DFT results

At the PET-OMat-S (machine-learned potential) level, Ge1 Nb3 Ni2 Si3 in Cm, monoclinic shows a G_VRH of 73.86 GPa, a VRH Young's modulus of 194.8 GPa, a polycrystalline Poisson's ratio ν (Hill average) of 0.319, a polycrystalline longitudinal sound velocity of 6.274 km s⁻¹, a transverse wave speed c_T in a polycrystalline solid of 3.236 km s⁻¹ and an elastic-constant Debye temperature T_D of 442.7 K.
At the PET-OMAD-S (machine-learned potential) level, rhodium aluminide in P213, cubic shows a G_VRH of 61.22 GPa, a VRH Young's modulus of 164.8 GPa, a stiffness matrix element C11 of 269.6 GPa, a stiffness matrix element C12 of 132.0 GPa, a stiffness matrix element C44 of 56.62 GPa and a polycrystalline Poisson's ratio ν (Hill average) of 0.346.
According to PET-OMat-S (machine-learned potential), Al3 C2 Hf2 Ti1 in P3m1, trigonal has a G_VRH of 28.67 GPa, a VRH Young's modulus of 79.45 GPa, a stiffness matrix element C11 of 259.1 GPa, a stiffness matrix element C12 of 72.20 GPa, a stiffness matrix element C13 of 68.04 GPa and a stiffness matrix element C33 of 146.3 GPa.
At the PET-OMat-S (machine-learned potential) level, manganese mononitride in I4/mmm, tetragonal shows a G_VRH of 158.1 GPa, a VRH Young's modulus of 342.7 GPa, a polycrystalline Poisson's ratio ν (Hill average) of 0.084, a polycrystalline longitudinal sound velocity of 7.139 km s⁻¹, a transverse wave speed c_T in a polycrystalline solid of 4.811 km s⁻¹ and an elastic-constant Debye temperature T_D of 769.7 K.
At the PET-OMAD-S (machine-learned potential) level, Ge2 Mo2 Nb1 Si4 in Fmm2, orthorhombic shows a G_VRH of 132.0 GPa, a VRH Young's modulus of 317.2 GPa, a polycrystalline Poisson's ratio ν (Hill average) of 0.202, a polycrystalline longitudinal sound velocity of 7.068 km s⁻¹, a transverse wave speed c_T in a polycrystalline solid of 4.321 km s⁻¹ and an elastic-constant Debye temperature T_D of 587.2 K.
At the MACE-MPA-0 (machine-learned potential) level, YSb2O4Cl in P4/mmm shows a G_VRH of 38.77 GPa, a VRH Young's modulus of 100.4 GPa, a stiffness matrix element C11 of 182.3 GPa, a stiffness matrix element C12 of 98.91 GPa, a stiffness matrix element C13 of 36.30 GPa and a stiffness matrix element C33 of 94.92 GPa.
At the PET-MAD-S 1.6+D3(BJ) (machine-learned potential) level, Al2 Cu1 P1 S2 in I-4m2, tetragonal shows a G_VRH of 37.44 GPa, a VRH Young's modulus of 97.85 GPa, a stiffness matrix element C11 of 149.7 GPa, a stiffness matrix element C12 of 38.50 GPa, a stiffness matrix element C13 of 67.60 GPa and a stiffness matrix element C33 of 113.0 GPa.
According to LDA, carbon dioxide in Cmce, orthorhombic has a G_VRH of 6.86 GPa, a VRH Young's modulus of 17.97 GPa and a polycrystalline Poisson's ratio ν (Hill average) of 0.310. As measured, CO2 (Pa-3) has a Poisson's ratio of 0.26 (80 K). As measured, CO2 (solid, Pa-3) has a Young's modulus of 13.12 GPa (80 K).